First-principles data

| Formula | Space group | Method | Atomic volume [Å³/atom] | lab value |
|---|---|---|---|---|
| CsRbSnBrCl₅ | Imm2, #44 | PBE | 33.7 | - |
| vacancy-ordered double perovskite Cs₂PtCl₆ | - | r2SCAN+SOC | 30.7 | volume = 29.35 Å³/atom (diffraction) |
| SnSi2Ge3 | Imm2 | r²SCAN | 23.5 | - |
| rutile TiO₂ | - | SevenNet-l3i5 (machine-learned potential) | 10.7 | volume = 10.38 Å³/atom (diffraction) |
| RbLiO | P6₃/mmc, #194 | LDA | 14.3 | RbLiO (Pnma): volume = 17.11 Å³/atom (diffraction) |
| low cristobalite (SiO₂) | - | non-SCC DFTB (tight binding) | 13.5 | volume = 14.35 Å³/atom (diffraction) |
| Li₂FeNi₃O₈ | R-3m, #166 | MACE-MPA-0 (machine-learned potential) | 9.8 | - |
| LiGaO2 | Pna21 | r²SCAN | 10.8 | volume = 10.75 Å³/atom (diffraction) |
| In2Al2P3As | Cm | GFN1-xTB (tight binding) | 23.6 | - |
| ScGaO₃ | R32, #155 | PBEsol | 10.7 | - |
| B2 ScCu | - | PBE | 17.2 | volume = 17.26 Å³/atom (diffraction) |
| In₂Ga₆P₆SbAs | P1, #1 | revTPSS | 22.9 | - |
| HfSn₃C₄ | P-43m, #215 | PET-OMat-S (machine-learned potential) | 16.5 | - |
| MnRuP₂ | Pmc2₁, #26 | PBE | 12.4 | - |
| In2TeS2 | Imm2 | PET-OMAD-S (machine-learned potential) | 28.6 | - |
| Fe2As | P4/nmm | PBEsol | 12.3 | volume = 13.10 Å³/atom (diffraction) |
| MgCd4ZnSe6 | Pm | LDA | 26.0 | - |
| Sc4AlInN6 | Cmmm | PET-OMAD-S (machine-learned potential) | 11.0 | - |
| 6R-PbI₂ | - | PET-OMAD-S+D3(BJ) (machine-learned potential) | 37.8 | volume = 41.84 Å³/atom (diffraction) |
| TaVTe₄Se₄ | P2, #3 | PET-OMat-S (machine-learned potential) | 25.6 | - |
| Hf₃TiO₈ | Immm, #71 | MACE-MPA-0 (machine-learned potential) | 12.2 | - |
| Cs₂Se₃ | Cmc2₁, #36 | PBEsol | 36.0 | volume = 37.86 Å³/atom (diffraction) |
| FeCoNi₂ | Pmmm, #47 | PET-OMat-S (machine-learned potential) | 11.0 | - |
| InGaPAs | R3m | PW91 | 25.6 | - |